DFT results

NaCsSe in P6̄m2 / DFT (PBEsol) / volume: 34.9 Å3/atom; vs experiment: NaCsSe (P4/nmm): volume 33.56 Å³/atom (diffraction)
ordered CGe₀.₅Si₃.₅ in R3m / DFT (PBEsol) / volume: 15.9 Å3/atom
Al₃N₂Sb in P3m1 / r2SCAN meta-GGA / volume: 15.7 Å3/atom
B2 RuTi, ε_[111] = -4.5%, uniaxial / DFT-LDA / volume: 13.6 Å3/atom; vs experiment: unstrained RuTi (Pm-3m): volume 14.42 Å³/atom (diffraction)
InAl₅P₄Bi₂ in P3m1 / PET-MAD-S 1.6 (machine-learned potential) / volume: 24.6 Å3/atom
CsYHgF6 in P312, +2% uniaxial strain along [0001] / DFT (PBEsol) / volume: 22.4 Å3/atom
calcium peroxide in Cmcm / OFR2 / volume: 13.7 Å3/atom
SnPb₃S₄ in Amm2, (001)-plane biaxial strain: -0.8% / optB86b-vdW / volume: 24.9 Å3/atom
SnHgCu₂STe₂Se in Cm / HSE06 hybrid DFT / volume: 26.8 Å3/atom
Tl₂YLuTe₃S in Pm / r2SCAN meta-GGA / volume: 32.4 Å3/atom
SnAlNaTe₂Se₂ in C2 / AM05 / volume: 33.4 Å3/atom
CoNiS₂ in P4̄m2 / r²SCAN+rVV10 / volume: 16.2 Å3/atom
TiBe₂ in P6/mmm / r2SCAN meta-GGA / volume: 11.4 Å3/atom
Ta₃Ti₃C₄N₂ in P4mm / HISS / volume: 10.2 Å3/atom
In₄NPAs₂ in R3m, ε_[11̄00] = -2%, uniaxial / HSE06 hybrid DFT / volume: 24.1 Å3/atom
LaH₂I in R3̄m / vdW-DF-C09 / volume: 20.0 Å3/atom
NbZnF₆ in P312, at 10 gigapascals / DFT-LDA / volume: 10.7 Å3/atom
PdTe₂Se₃ in Pm / HISS+SOC / volume: 25.2 Å3/atom
Ti2LiSn in Cmmm / DFT (PBEsol) / volume: 16.7 Å3/atom
Au₄Ca₄As₃P in Fmm2 / HSE06 hybrid DFT / volume: 22.5 Å3/atom
NiRuSrO₆ in P312 / MACE-MPA-0 (machine-learned potential) / volume: 13.8 Å3/atom
Al₂Cs₂As₂S in C2/m, at 4 gigapascals / DFT (PBEsol) / volume: 25.8 Å3/atom
ordered Mg₀.₅Zn₀.₅O in I4̄2d / HSE06 hybrid DFT / volume: 11.9 Å3/atom
ZrTiGe2O8 in C222 / r2SCAN meta-GGA / volume: 11.7 Å3/atom
CaMg3Si2 in Pn-3m / HSE06 hybrid DFT / volume: 23.8 Å3/atom
AlB2-type chromium diboride in P6/mmm, (112̄0)-plane biaxial strain: +2.25% / r2SCAN meta-GGA / volume: 8.1 Å3/atom; vs experiment: unstrained CrB2 (P6/mmm): volume 7.82 Å³/atom (diffraction)
chalcostibite copper antimony disulfide in Pnma, ε_[001] = -1%, uniaxial / PET-OMat-S (machine-learned potential) / volume: 21.1 Å3/atom; vs experiment: unstrained CuSbS2 (Pnma): volume 20.69 Å³/atom (diffraction)
Zn₃MgS₂Se₂ in R3m / DFT-LDA / volume: 20.9 Å3/atom
Pb4S3Te in R3m / HSE06 hybrid DFT / volume: 34.3 Å3/atom
W₂HfSiC₄ in P3m1 / r²SCAN+rVV10 / volume: 12.9 Å3/atom
mercuric oxide in Pm3̄n / r2SCAN meta-GGA / volume: 21.7 Å3/atom; vs experiment: HgO (Imm2): volume 16.13 Å³/atom (diffraction)
Ga₂Al₃N₄As in R3m / r2SCAN meta-GGA / volume: 13.3 Å3/atom